Task: estimate the r²SCAN+D3(BJ) result for C12H18Cd2Cl4N6S2 (P-1).
Answer: a 7.684 angstrom, b-axis length 8.606 angstrom, c-axis lattice parameter 8.714 angstrom, crystal density 2.150 g/cc and mean NN distance 1.341 angstrom
Experimentally, it has a = 7.744, b = 8.687, c = 8.756 Å (single crystal, 150 K, single-crystal X-ray diffraction, on the paper's own axes).

Task: estimate the SevenNet-l3i5 (machine-learned potential) result for LaNi2In (Amm2, no. 38).
Answer: Hill shear modulus 22.46 GPa, VRH-averaged elastic modulus E 61.77 GPa, ΔE relative to Pmma 78.13 meV/atom, Voigt-Reuss-Hill Poisson ratio ν_VRH 0.375, isotropic aggregate VP 3.760 km s⁻¹ and polycrystalline shear wave velocity 1.680 km s⁻¹

Q: What does LDA give for Cs3SF (Pm-3m, no. 221)?
A: The lowest zone-centre optic mode frequency (negative when imaginary) is 12.64 cm⁻¹.

Q: What does PBEsol give for NiVO4 (P2/c, no. 13) (-2.25% uniaxial strain along [010], other dimensions held)?
A: The magnetization M is 0.15 μB per atom.

Q: What does evGW0@r²SCAN give for Cs4KCuO2Se (P4/mmm, no. 123)?
A: The calculated min. direct gap is 2.175 eV.

Q: What does r2SCAN give for Co4CuSe8 (F-43m) (+0.5% biaxial strain in the (111) plane)?
A: The a is 9.891 angstrom, the crystal density is 6.390 g/cc, the mean NN distance is 2.344 angstrom, the shortest Se nearest-neighbour distance is 2.338 angstrom, the longest Se bond length in the first coordination shell is 2.394 angstrom and the (111) out-of-plane strain is -0.562 %.

Task: estimate the SCAN result for AlSiO3 (P-31m, no. 162) (-2% uniaxial strain along [1-100]).
Answer: me* 2.41 mₑ

Q: What does PBEsol give for LiLuNiGe (F-43m) (remark: doubtful)?
A: The low-frequency dielectric constant is 28.0.

Q: What does PBEsol give for Sr2CuNiO3Se (P4/nmm, no. 129)?
A: The mean density of states in a window of roughly ±0.4 eV centred on EF is 0.417 states/eV per atom, the spin polarization near the Fermi level is 7.26 % and the largest on-site spin moment is 0.773 μB.

Q: What does GLLB-SC give for Mg2CdHgTe4 (I-4, no. 82)?
A: The calculated min. direct gap is 2.199 eV.

Task: estimate the r²SCAN+D3(BJ) result for GaSeBr7 (Pc) (+2% uniaxial strain along [100]).
Answer: me* 2.26 mₑ

Q: What does PBEsol give for SnGe3C6 (I-4m2, no. 119)?
A: The average volume per atom is 11.3 Å3/atom.